PBEsol run on D022 VNi3, +1.6% [001] uniaxial strain, lateral dimensions fixed finished: lowest optical-branch frequency at the BZ center (negative for an imaginary mode) = 204.9 cm⁻¹
GW (G0W0@r2SCAN) run on GeSi5 (Imm2), on the lattice of SnSi5 finished: computed Eg = 1.3 eV
HSE06 run on orthorhombic YZn2GaAl (Imm2, no. 44) finished: computed Eg = 0.0 eV
LDA run on orthorhombic CaPd2 (Imma, no. 74) finished: computed Eg = 0.0 eV
rSCAN run on B3AlAsSb3 (R3m) finished: DOS near EF (about ±0.2 eV) = 0.149 states/eV per atom
r2SCAN+rVV10 run on monoclinic VWS2Se2 (Cm, no. 8) finished: mean bond length between the V site and its 6 nearest neighbours = 2.419 Å
HISS run on rhombohedral CsIF6 (R-3, no. 148), under biaxial strain of -2% in the (10-10) plane finished: computed Eg (direct) = 5.772 eV
r2SCAN run on CdZn3SiO6 (R3m) (remark: without LO-TO splitting) finished: highest optical phonon frequency at Γ = 678 cm⁻¹
HSEsol run on Heusler TiRu2Sn finished: V/N = 15 Å3/atom
PBEsol run on orthorhombic Ta2Al (Fmmm, no. 69), lattice parameters set to Mo2Al values finished: electron-phonon interaction constant lambda = 0.562, electronic mean free path ℓ at 300 K = 5.373 nm
AM05 run on monoclinic ZnWO4 (P2/c, no. 13), under uniaxial strain of +2% in the [010] direction finished: V/N = 11 Å3/atom [lab value: unstrained ZnWO4 (P2/c): volume 11.07 Å³/atom (293 K, diffraction)]
PBEsol run on orthorhombic Cu2O3 (Fdd2, no. 43) finished: G_VRH = 48.46 GPa, modulus of elasticity (Hill average) = 126.8 GPa, Poisson's ratio (Hill) = 0.308, polycrystalline P-wave velocity = 5.409 km/s, transverse elastic wave velocity in the polycrystal = 2.850 km/s
r2SCAN run on MgLu2CoO6 (R-3) finished: V/N = 10 Å3/atom
MACE-MPA-0 (machine-learned potential) run on orthorhombic Zr2TiAg3Zn3In3 (Cmm2, no. 35) finished: bulk modulus = 84 GPa
HSE06 run on hexagonal La2Ni3Ge (P-6m2, no. 187), under biaxial strain of -1% in the (0001) plane (remark: without LO-TO splitting) finished: highest optical phonon frequency at Γ = 240 cm⁻¹
PET-OMat-S (machine-learned potential) run on tetragonal Ba3STe2 (I4/mmm, no. 139) finished: lowest optical-branch frequency at the BZ center (negative for an imaginary mode) = 31.92 cm⁻¹
HSE06 run on CsRbNa2Ti2O6 (Amm2) finished: mean Rb–neighbor distance (22 nearest neighbors) = 3.412 Å
HSE06 run on tetragonal BaGa3Si (I4mm, no. 107) finished: V/N = 22 Å3/atom
PBEsol run on orthorhombic CoPdNi4 (Cmmm, no. 65) (remark: without LO-TO splitting) finished: highest optical phonon frequency at Γ = 278 cm⁻¹
DD-r2SCANH run on SnSiO4 (Cmmm), -1.5% biaxial strain in the (001) plane finished: computed Eg = 5.7 eV
AM05 run on tetragonal YInSc2Te2 (P4mm, no. 99) finished: DOS near EF (about ±0.4 eV) = 0.881 states/eV per atom
PET-MAD-S 1.6 (machine-learned potential) run on tetragonal ordered In0.5Al0.5P0.75As0.25 (P-4m2, no. 115), under uniaxial strain of +3% in the [110] direction finished: V/N = 24 Å3/atom
AM05 run on monoclinic KRbPdO2 (C2/m, no. 12) finished: computed Eg = 1.3 eV
HSE06+BSE run on tetragonal GaAl2N3 (I4/mmm, no. 139), under biaxial strain of +0.8% in the (001) plane finished: ground-state direct-exciton binding energy = 0.300 eV, excitation energy of the lowest-lying bright excitonic state = 4.484 eV, real part of the complex refractive index at 589 nm with excitonic effects = 2.381 [lab value: GaAl2N3 (alloy, P63mc): refractive index 2.176 (film, in the basal plane, prism coupling at 632.8 nm)]